First-principles data

WC run on Rb2KInBr4 [P2/m], -1% uniaxial strain along [001] finished: volume = 37.7 Å3/atom
DFT (LDA) run on ordered Mg0.5Cd0.5GeBiAs [C2, monoclinic] finished: volume = 28.1 Å3/atom
DFT (r2SCAN) run on vanadium aluminum carbide MAX phase [P63/mmc, hexagonal], uniaxial [1-100] strain of +3% finished: volume = 12.0 Å3/atom
DFT (PBEsol) run on RhKS2 [R-3m, rhombohedral] finished: volume = 23.1 Å3/atom
hybrid DFT (HSE06) run on Lu2Pd2PBiO2 [P4mm, tetragonal] finished: volume = 18.2 Å3/atom
DFT (r2SCAN) run on In5Sb3S3 [Pmm2, orthorhombic] finished: volume = 33.3 Å3/atom
DFT (r2SCAN) run on ordered Ga0.4Al0.6P0.4Sb0.6 [R3m, rhombohedral], at p = 1.5 GPa finished: volume = 24.9 Å3/atom
SevenNet-l3i5 (machine-learned potential) run on CaCdHgF6 [Imm2] finished: volume = 14.3 Å3/atom
r2SCAN+SOC run on AlNi2Mo [P4/mmm, tetragonal] finished: volume = 12.3 Å3/atom
hybrid DFT (HSE06) run on CuIrRuW [Pmmm, orthorhombic] finished: volume = 13.7 Å3/atom
DFT (LDA) run on Br2ICl [C2/m, monoclinic] finished: volume = 29.1 Å3/atom
optPBE-vdW run on Sb6O8S [R-3] finished: volume = 17.9 Å3/atom
DFT (r2SCAN) run on ZnMg5SSe2Te3 [Pm, monoclinic] finished: volume = 28.3 Å3/atom
hybrid DFT (HSE06) run on Co2TaB4 [Immm, orthorhombic] finished: volume = 8.2 Å3/atom
MACE-MPA-0 (machine-learned potential) run on CuNiRhZr [Pmmm, orthorhombic] finished: volume = 14.5 Å3/atom
hybrid DFT (HSE06) run on NiSrSiGe2 [Fmm2, orthorhombic] finished: volume = 18.2 Å3/atom
DFT (r2SCAN) run on Si2CGe [P3m1, trigonal], (0001) biaxial strain, ε = +1.6% finished: volume = 15.6 Å3/atom
MACE-MPA-0+D3(BJ) (machine-learned potential) run on rubidium sulfide (Rb2S) [P42/mnm, tetragonal] finished: volume = 46.3 Å3/atom [lab value: Rb2S (Fm-3m): volume 37.31 Å³/atom (diffraction)]
r2SCAN+SOC run on Rh2RuCuSc8 [I4/mmm, tetragonal] finished: volume = 19.9 Å3/atom
hybrid DFT (HSE06) run on HfHgF6 [Fm-3m, cubic] finished: volume = 19.8 Å3/atom
TM run on IrRbSe2 [R3m, rhombohedral] finished: volume = 23.8 Å3/atom
vdW-DF-cx run on Cu2CrS4 [I-42m] finished: volume = 18.8 Å3/atom
DFT (r2SCAN) run on RhSrGe3 [I4mm, tetragonal], at p = 10 GPa finished: volume = 18.4 Å3/atom
DFT (LDA) run on CdLi4N2 [R-3m, rhombohedral] finished: volume = 10.5 Å3/atom